First-principles data

At the PET-OMat-S (machine-learned potential) level, La2FeAl3 [R-3m] (remark: without LO-TO splitting) shows a highest zone-center phonon frequency of 298 cm-1.
According to DFT (LDA), NiSi [Pmmn] (-2.25% uniaxial strain along [100]) (remark: without LO-TO splitting) has a highest zone-center phonon frequency of 426 cm-1. As measured, NiSi (Pnma) has a highest zone-centre phonon of 398 cm⁻¹ (film, Raman scattering at room temperature).
At the DFT-r2SCAN level, KNaTa2S6 [P4/mmm, tetragonal] (remark: without LO-TO splitting) shows a highest zone-center phonon frequency of 441 cm-1.
At the PET-OMat-S (machine-learned potential) level, FePt2Co [Pmmm, orthorhombic] (remark: without LO-TO splitting) shows a highest zone-center phonon frequency of 250 cm-1.
According to PW91, InBP2 [P-4m2, tetragonal] (remark: without LO-TO splitting) has a highest zone-center phonon frequency of 630 cm-1.
According to DFT-PBE, NaCuSe [P4/nmm] (+2.4% biaxial strain in the (110) plane) (remark: without LO-TO splitting) has a highest zone-center phonon frequency of 187 cm-1.
At the DFT (LDA) level, GaAlAsSb [R3m, rhombohedral] (remark: without LO-TO splitting) shows a highest zone-center phonon frequency of 362 cm-1.
At the PET-OMat-S+D3(BJ) (machine-learned potential) level, HfZr3SSe7 [P3m1, trigonal] (remark: without LO-TO splitting) shows a highest zone-center phonon frequency of 317 cm-1.
According to DFT-PBEsol, Al2CoCu [P4/mmm, tetragonal] (+2.4% [110] uniaxial strain) (remark: without LO-TO splitting) has a highest zone-center phonon frequency of 371 cm-1.
At the DFT-PBE level, TiPtSi [F-43m, cubic] (remark: without LO-TO splitting) shows a highest zone-center phonon frequency of 282 cm-1.
According to DFT-PBEsol, ordered Cd0.5Hg0.5Se [P-4m2, tetragonal] (biaxial ε_∥ = -0.5%, (001) plane) (remark: without LO-TO splitting) has a highest zone-center phonon frequency of 181 cm-1.
At the EAM (force field) level, MoFeCo3Cu3 [P-4m2] (remark: without LO-TO splitting) shows a highest zone-center phonon frequency of 288 cm-1.